Computed values

Calculations on a (101)-oriented SrCo2Sb2 surface (#139) (12.0 Å film) with DFT-r2SCAN yield a density of states N(E) averaged over approximately EF ± 0.2 eV of 0.484 states/eV per atom, a spin polarization P close to the Fermi level of -0.30 % and a maximum local spin moment of 1.801 Bohr magnetons.

With DFT-PBEsol, we obtain for Mg3Ga (P-6m2) (remark: doubtful) an average Fermi velocity of 9.802 10⁵ m/s.

Calculations on a neutral Ca vacancy in CaCd3O4 (#123) (32-atom cell, from the pure elements) with DFT-r2SCAN yield an E_form of 9.10 eV.

With HSE12, we obtain for a (110)-oriented Ti2WAl surface (#225) (8.9 Å film) a calculated energy gap of 0.00 eV.

With DFT-r2SCAN, we obtain for a (001)-oriented NbPt2Pd6 surface (#12) (5.9 Å film) a density of states N(E) averaged over approximately EF ± 0.2 eV of 0.909 states/eV per atom.

Calculations on a Ni atom occupying a Si lattice site in wurtzstannite Cu2ZnSiSe4 (1 in 4) with DFT-PBEsol (remark: doubtful: the moment doesn't fit the electron count, so bands are partly filled on this k-mesh) yield a cell spin magnetic moment of 1.716 Bohr magnetons and a maximum local spin moment of 0.835 Bohr magnetons.

With HSEsol, we obtain for a (100)-oriented BaMg2PtAu surface (#107) (6.6 Å film) (remark: doubtful) an electron work function of 3.32 eV.

With r2SCAN+D3(BJ)-ATM, we obtain for the (10-10) surface of MoVC2 (P-3m1) (5.0 Å film) a density of states N(E) averaged over approximately EF ± 0.2 eV of 0.456 states/eV per atom.

With DFT-r2SCAN, we obtain for ordered Ba0.75Sr0.25InP (#107) a ΔHf of -0.85 eV atom⁻¹.

Calculations on a neutral Ar interstitial in Y6P5As (C2/m) (36-atom cell) with DFT-HSE06 yield a density of states N(E) averaged over approximately EF ± 0.4 eV of 0.051 states/eV per atom.

With DFT-PBEsol, we obtain for neutral C on the B site in V5B2C (#140) (32-atom cell) a density of states N(E) averaged over approximately EF ± 0.4 eV of 0.435 states/eV per atom.

Calculations on Mg2LaZn3 (#191) with r2SCAN+SOC yield a density of states N(E) averaged over approximately EF ± 0.4 eV of 0.407 states/eV per atom.

Calculations on a neutral Br vacancy (site 3 of 3) in Sr4BiBr5 (#12) (30-atom cell) with AM05 (remark: doubtful: a missing or small moment may come from starting with too little spin, or none) yield a cell spin magnetic moment of 0.000 Bohr magnetons and a maximum local spin moment of 0.000 Bohr magnetons.

With TASK, we obtain for the (100) surface of MgNb2S4 (Pnnm) (14.3 Å film) a VBM depth below vacuum of 4.23 eV.

Calculations on a Fe atom occupying an Al lattice site in NiCuAl2 (#225) (1 in 16) with MACE-MPA-0 (machine-learned potential) yield an energy of substitution of 0.86 eV.

Calculations on a (100)-oriented Y5AuSe4 surface (#87) (13.6 Å film) with DFT-HSE06 yield an electron work function of 2.74 eV.

Calculations on a neutral Te-on-Pd antisite in Pd2Te3 (R-3m) (35-atom cell, Te-rich) with PET-OMat-S (machine-learned potential) yield an E_form of 0.08 eV.

Calculations on neutral Ni on the Fe site in FeRhNi2 (#123) (32-atom cell, from the pure elements) with DFT-r2SCAN yield an E_form of 0.84 eV.

Calculations on a Ge atom occupying a C lattice site (site 2 of 2) in Zr5C4N (#12) (1 in 12) with HISS yield a density of states N(E) averaged over approximately EF ± 0.4 eV of 0.131 states/eV per atom.

With HSEsol, we obtain for Pd2PtGe2 (Cmc21) a density of states N(E) averaged over approximately EF ± 0.2 eV of 0.261 states/eV per atom.

With HSE12s, we obtain for a Co atom occupying a Cu lattice site in CaMg2Cu2 (#139) (1 in 10) a density of states N(E) averaged over approximately EF ± 0.4 eV of 0.406 states/eV per atom.

With DFT-r2SCAN, we obtain for a Cd atom occupying an Al lattice site in A15 Nb3Al (6.25% Cd) a density of states N(E) averaged over approximately EF ± 0.4 eV of 1.175 states/eV per atom.

With DFT-HSE06, we obtain for a (11-20)-oriented LaAu4AgGa2 surface (#166) (11.1 Å film) (remark: doubtful) a density of states N(E) averaged over approximately EF ± 0.2 eV of 0.361 states/eV per atom.

Calculations on a (10-11)-oriented NiSn surface (#191) (8.3 Å film) with r2SCAN+rVV10 yield a density of states N(E) averaged over approximately EF ± 0.2 eV of 0.696 states/eV per atom.

Calculations on Ti2W2C3 (#12) with SOGGA (remark: doubtful: it includes the strain energy of another functional's geometry) yield a ΔHf of -0.59 eV atom⁻¹.

With DFT-PBEsol, we obtain for a Si atom occupying a Ge lattice site in Ti2PtNiGe2 (#115) (1 in 8) an energy of substitution of -0.25 eV.

Calculations on a (100) film of PtSiS (about 9 Å thick, with O for the outermost S) with DFT-HSE06 yield a calculated energy gap of 0.82 eV.

Calculations on a Br atom occupying an O lattice site (6-fold site) in Sr6HfO8 (#225) (12.5% Br) with SCAN+rVV10 yield a calculated largest gap near EF of 1.539 eV and a calculated gap between the highest occupied and lowest unoccupied levels of 0.157 eV.

Calculations on Lu substituting for Ca in Ca2Ru2O7 (Fd-3m) (1 in 8) with DFT-r2SCAN yield a lattice constant a of 10.15 Å, a mean distance between the dopant and its 2 nearest neighbours of 2.119 Å and a volume change per atom of -0.441 %.

With DFT-PBEsol, we obtain for a (11-20)-oriented CoAg3Cu2 surface (#156) (4.1 Å film) an E_surf of 1.40 J/m².

Calculations on a neutral Pd-on-Si antisite (site 1 of 3) in Sr2Pt3PdSi4 (P-4m2) (30-atom cell) with HISS yield a density of states N(E) averaged over approximately EF ± 0.4 eV of 0.395 states/eV per atom.

With DFT-HSE06, we obtain for Ti2Cu3 (#139) a volume of 13.9 A^3/atom. In experiments on it, the volume is 13.77 Å³/atom (diffraction).